First-principles data

| Crystal | Symmetry | System | observed | Theory | Remark | Result |
|---|---|---|---|---|---|---|
| Zr5ZnSb3 | P6_3/mcm, no. 193 | - | - | r2SCAN | - | width of the hyperbolic energy window 0.00 eV; CIELAB chroma C*_ab 8; lightness in CIE L*a*b* colour space 76; CIELAB a* 1; b* component in CIE L*a*b* color space 8; lowest plasma energy E_p over electric-field directions 2.41 eV |
| ReAl2 | P6_222, no. 180 | without spin polarization | - | r2SCAN | - | V/N 14.3 Å³/atom |
| C14 Laves phase ScTc2 | P63/mmc | - | - | PBEsol | - | formation enthalpy -0.28 eV/atom |
| LuAu2 | I4/mmm, no. 139 | - | - | r2SCAN | - | phonon-limited electrical resistivity at 300 K in the lowest-resistivity direction 7.20 μΩ-cm |
| Th2HfGe2 | P4/mbm | - | - | r2SCAN | - | V/N 24.3 Å³/atom |
| KCo2In9 | P6/mmm, no. 191 | - | - | r2SCAN | - | crystal density 7.04 g/cm³; E_hull (compound itself excluded from the hull) 1 meV per atom; cohesive energy 2.77 eV/atom; density of states at the Fermi energy 0.23 per eV per atom |
| Y5Pt3 | Pnma | - | - | r2SCAN | - | formation enthalpy -1.05 eV/atom |
| 1T-niobium diselenide | - | - | NbSe2 (P63/mmc): plasma energy = 2.71 eV (in the basal plane, conductivity sum rule to 8) | r2SCAN, from the optical spectrum | - | free-carrier plasma frequency ω_p 4.00 eV |
| Mg3AsN | Cmcm | - | - | r2SCAN+rVV10 | - | crystal density 3.48 g/cm³; E_hull (compound itself excluded from the hull) 197 meV per atom; cohesive energy 3.38 eV/atom; density of states at the Fermi energy 0.19 per eV per atom |
| CsBrCl4 | P-1, no. 2 | - | - | r2SCAN+rVV10 with independent particles and HSE06's gap, where absorption reaches 1 per μm | by direct transitions alone, 0.26 eV above the indirect gap | photon energy at α = 1 × 10⁴ cm⁻¹ 3.91 eV |
| L12 ScPt3 | Pm-3m | - | - | r2SCAN | - | line resistivity at 8 nm linewidth and 300 K (square cross-section, r2SCAN) 26.8 μΩ-cm |
| mercury(II) molybdate | C2/c, no. 15 | - | - | r2SCAN+D4 | - | ε_s 11.8 |
| GeF3 | R-3 | - | - | r2SCAN | - | crystal density 3.96 g/cm³; E_hull (compound itself excluded from the hull) 14 meV per atom; cohesive energy 4.05 eV/atom |
| Tl3AsS3 | R3m | - | - | HSE06 | - | theoretical energy band gap 1.50 eV |
| YHPo | P-6m2 | - | - | HSE06 | - | net magnetization 0.00 μB per atom |
| HgGeTe5 | I-4, no. 82 | - | - | r2SCAN+rVV10 | without LO-TO splitting | ω_max(Γ) 218 1/cm |
| Na2Zn3As2Te | P6_3mc, no. 186 | - | - | PBE | - | crystal density 4.52 g/cm³; E_hull (compound itself excluded from the hull) -1 meV per atom; cohesive energy 2.18 eV/atom |
| SrP3 | C2/m | - | - | r2SCAN+rVV10 | - | net magnetization 0.00 μB per atom |
| MoZn9 | R-3m | - | - | PBEsol | - | formation enthalpy 0.00 eV/atom |
| Tl2Te4Br | Cmmm, no. 65 | - | - | r2SCAN+rVV10 | - | V/N 33.9 Å³/atom |
| Cu3VTe2S2 | Cmm2, no. 35 | - | - | r2SCAN, of the electrons alone | - | real part of the refractive index 2.950; birefringence 0.300 |
| Ca2MnZnSb2F2 | Pccm | - | - | r2SCAN | - | V/N 19.9 Å³/atom |
| Ba2Zn3Bi4 | P4mm, no. 99 | - | - | r2SCAN+rVV10 | - | width of the hyperbolic energy window 0.65 eV; CIELAB chroma C*_ab 4; lightness in CIE L*a*b* colour space 77; CIELAB a* -1; b* component in CIE L*a*b* color space -4; lowest plasma energy E_p over electric-field directions 0.68 eV |
| Rb2CuRhBr6 | I4/m, no. 87 | - | - | r2SCAN, of the electrons alone | - | birefringence 0.826; real part of the refractive index 3.008 |